Q: What does PBEsol give for ordered Cd<sub>0.5</sub>Hg<sub>0.5</sub>S [P-4m2, no. 115] (uniaxially strained by +2% along [110], zero transverse strain)?
A: The energy relative to the unstrained structure is 1.961 meV per atom and the uniaxial stress (+ tensile, − compressive) is 1.436 GPa.

Task: estimate the PBE+U result for SrFeBO4 [Ccc2].
Answer: unit-cell edge length a 8.856 angstrom, b 16.18 angstrom and c 6.089 angstrom

Q: What does MACE-MPA-0 (machine-learned potential) give for Ba<sub>2</sub>YCo<sub>4</sub>O<sub>8</sub> [Cmmm, no. 65]?
A: The Hill-averaged shear modulus G<sub>H</sub> is 43.17 GPa and the modulus of elasticity (Hill average) is 112.2 GPa.

Task: estimate the PET-OMat-S (machine-learned potential) result for ordered InP<sub>0.25</sub>As<sub>0.75</sub> [Pmm2, no. 25].
Answer: enthalpy of formation -0.23 eV per atom

Task: estimate the PET-OMat-S (machine-learned potential) result for LaNdH6 [R-3m] (+0.75% biaxial strain in the (0001) plane).
Answer: energy relative to the unstrained structure 0.746 meV per atom and average in-plane stress (σ<sub>xx</sub> + σ<sub>yy</sub>)/2 (tensile > 0) 1.498 GPa

Q: What does PET-MAD-S 1.6 (machine-learned potential) give for a sheet of SnPt2S2Te3Se (+1.2% uniaxial strain along a shortest lattice vector)?
A: The energy relative to the unstrained structure is 1.172 meV per atom and the in-plane uniaxial stress (+ tensile, − compressive) is 0.740 N/m.

Task: estimate the r2SCAN result for Ga<sub>7</sub>P<sub>4</sub>As<sub>2</sub>Sb [Cm, no. 8] (remark: doubtful).
Answer: harmonic mean of the directional hole effective masses 0.203 m_0

Task: estimate the vdW-DF-C09 result for GeSnSTe [P4/mmm, no. 123] (at p = 8 GPa).
Answer: average volume per atom 23.4 Å³ per atom

Q: What does HSE03 give for CSi<sub>2</sub>O<sub>6</sub> [C2, no. 5]?
A: The theoretical smallest valence-to-conduction band gap at the same k-point is 8.257 eV.

Q: What does GFN1-xTB (tight binding) give for NbWS3Se [P3m1] (+3% biaxial strain in the (0001) plane, other dimensions held) (remark: doubtful: it relaxed to a cell whose proportions differ from the given one's by over 8%)?
A: The N(E) within ~0.2 eV of E<sub>F</sub> is 0.814 states/eV per atom, the energy relative to the unstrained structure is 17.27 meV per atom and the average in-plane stress (σ<sub>xx</sub> + σ<sub>yy</sub>)/2 (tensile > 0) is 5.010 GPa.

Q: What does PBE0 give for ordered In<sub>0.5</sub>Ga<sub>0.5</sub>P [P-4m2, no. 115] (lattice parameters set to InGaAs<sub>2</sub> values)?
A: The theoretical bandgap energy is 1.94 eV.
Experimentally, unstrained In0.5Ga0.5P (alloy, F-43m) has a band gap of 1.9 eV (295 K).

Task: estimate the PBEsol result for Ba2Cu2PSb [P-6m2] (-1% biaxial strain in the (0001) plane).
Answer: average volume per atom 25.3 Å³ per atom

Q: What does r2SCAN give for Cd<sub>3</sub>Al<sub>2</sub>Ge<sub>3</sub>C<sub>2</sub> [P-6m2, no. 187] (at p = 3 GPa)?
A: The unit-cell edge length a is 3.772 angstrom, the c is 14.89 angstrom, the mass per unit volume is 5.731 g/cm3, the average nearest-neighbour interatomic distance is 2.227 angstrom and the Al-site bond length averaged over the 3 nearest neighbours is 2.560 angstrom.

Q: What does HSE03 give for cubic cobalt diselenide?
A: The maximum site-projected spin moment is 1.142 μB.

Q: What does HSE06 give for Sr2TiSnO6 [Fm-3m] (at 1.5 GPa)?
A: The theoretical bandgap energy is 4.76 eV.

Q: What does MACE-MPA-0 (machine-learned potential) give for HfVO<sub>4</sub> [P-4m2, no. 115] (at p = 20 GPa)?
A: The average volume per atom is 9.6 Å³ per atom.